OFR2 run on C18H14O2S2 [P-1], pressurized to 1 GPa finished: hole conductivity effective mass (directional harmonic mean) = 1.514 m₀
PBEsol run on Li4LuSc3Te8 [C2/m] finished: frequency of the lowest Γ-point optical mode (negative values denote imaginary frequencies) = 46.64 cm⁻¹
r²SCAN+D3(BJ) run on Nb2Ta2SSe7 [P3m1] finished: volume per atom = 21.6 Å^3/atom
WC run on MgHgGe2P4 [I-4], under uniaxial strain of +1.2% in the [001] direction finished: conduction-band effective mass = 0.10 m₀
BEEF-vdW run on AgCu [P4/mmm], under uniaxial strain of +2% in the [100] direction finished: volume per atom = 15.6 Å^3/atom
r²SCAN+D3(BJ) run on YBrClI [P-1] finished: a-axis lattice constant = 7.860 Å, length of lattice vector b = 7.957 Å, c-axis lattice parameter = 7.980 Å, volumetric mass density = 4.514 g cm⁻³, mean nearest-neighbour distance = 2.854 Å, distance from chlorine to the closest atom in its first coordination shell = 2.706 Å
TPSS run on Sr2FeTaO6 [P4/mmm] (remark: doubtful: it includes the strain energy of another functional's geometry) finished: E_f = -2.63 eV atom⁻¹
r2SCAN run on MgCuSTe [P4/mmm], pressurized to 1.5 GPa finished: a-axis lattice constant = 3.710 Å, c-axis lattice parameter = 5.664 Å, volumetric mass density = 5.273 g cm⁻³, mean nearest-neighbour distance = 2.623 Å, distance from magnesium to the closest atom in its first coordination shell = 2.623 Å, maximum distance from Mg to its first-shell neighbors = 2.832 Å
PBEsol run on SrNiMnGe2 [I-4m2] finished: volumetric mass density = 6.437 g cm⁻³, mean nearest-neighbour distance = 2.568 Å, a-axis lattice constant = 4.128 Å, c-axis lattice parameter = 10.49 Å, ⟨dNN⟩ (Ni site, 4-fold coordination) = 2.400 Å
HSE06 run on Sn6Si3C [I-4m2] finished: calculated band gap = 0.00 eV
HSEsol run on gold(I) fluoride, ultrathin sheet, cell parameters taken from TlF finished: calculated band gap = 2.07 eV
HSE03 run on Ni2Ag2Sn3 [Amm2] finished: calculated band gap = 0.00 eV
LDA run on HfSe [P6_3/mmc] finished: volume per atom = 18.3 Å^3/atom
PBEsol run on In2Al2PAs3 [Cmmm], at 4 GPa finished: calculated band gap = 0.00 eV
MS0 run on TiVO4 [Pmmm] (remark: doubtful: it includes the strain energy of another functional's geometry) finished: E_f = -2.96 eV atom⁻¹
HSE06 run on Cu2CdGeTe4 [I-42m], +2.4% biaxial strain in the (001) plane finished: calculated band gap = 0.59 eV
PBEsol run on MgAgP [P4/nmm] finished: c44 = 39.05 GPa, VRH Poisson's ratio = 0.320, speed of sound (longitudinal, polycrystalline) = 5.105 km/s, polycrystalline transverse sound velocity = 2.626 km/s, ΘD (elastic) = 338.6 K
HSE06 run on Ga2Al2NP3 [P3m1], under uniaxial strain of -1.5% in the [0001] direction finished: calculated direct gap Eg,dir = 1.007 eV, ΔE vs. the undeformed cell = 2.974 meV per atom, uniaxial tensile stress (negative in compression) = -3.095 GPa
rev-vdW-DF2 run on ordered RuSi0.5Ge0.5 [P-3m1] finished: electronic DOS in a window of about ±0.4 eV centered on the Fermi energy = 0.235 states/eV per atom
PBEsol+DMFT run on Ni12In2AlGa [I4/mmm], -0.8% biaxial strain in the (001) plane finished: maximum long-time d-shell magnetic moment in the paramagnetic phase = 0.189 μB, maximum instantaneous local moment of a d shell = 1.013 μB, quasi-particle mass in units of the bare band mass = 1.755
PBEsol run on KSrGeO3F [P-6m2] finished: calculated direct gap Eg,dir = 2.734 eV
HSE06 run on LiRuC2O6 [R-3] finished: magnetization M = 0.10 Bohr magnetons per atom
PET-MAD-S 1.6 (machine-learned potential) run on Rb2Cd2PAs [P3m1] (remark: without LO-TO splitting) finished: maximum zone-center phonon frequency (no LO-TO splitting) = 229 cm⁻¹
HSE06 run on barium carbide [C2/m] finished: calculated band gap = 3.39 eV
vdW-DF3-opt1 run on Sc2S [P-3m1] finished: electronic DOS in a window of about ±0.2 eV centered on the Fermi energy = 0.960 states/eV per atom
LDA run on nickel germanide [C2/m] finished: volume per atom = 12.7 Å^3/atom; vs measured: NiGe (Pnma): volume = 13.40 Å³/atom (diffraction)
r2SCAN run on Tl3AsTe3 [R3m] finished: E_f = -0.23 eV atom⁻¹
PET-OMAD-S (machine-learned potential) run on Al5Ga3N6Sb2 [Cm] finished: volume per atom = 14.2 Å^3/atom
LDA run on TaTi2SiC4 [P3m1], biaxial ε∥ = -1.5%, (10-10) plane finished: electronic DOS in a window of about ±0.2 eV centered on the Fermi energy = 0.289 states/eV per atom
r2SCAN run on MoMn3Pd12 [P4/mmm] finished: calculated band gap = 0.00 eV
MS2 run on SrRu2Ge2 [I4/mmm] finished: calculated band gap = 0.00 eV
PBEsol run on Cs2RuF6 [P-3m1] finished: arithmetic mean of the Voigt and Reuss shear moduli = 9.32 GPa, VRH-averaged elastic modulus E = 24.48 GPa, c11 = 42.05 GPa, c12 = 20.09 GPa, c13 = 13.44 GPa, c33 = 26.81 GPa